How well do first-principles methods describe C6H6ONBr (P21)?

Volume. Calculations give 10.44 Å³/atom with rVV10, 10.48 Å³/atom with r2SCAN+D3(BJ), 10.32 Å³/atom with r2SCAN+rVV10, 10.37 Å³/atom with SevenNet-l3i5+D3(BJ) (machine-learned potential) and 10.75 Å³/atom with HSE06+D3(BJ). Experiment gives 11.13 Å³/atom (293 K, diffraction).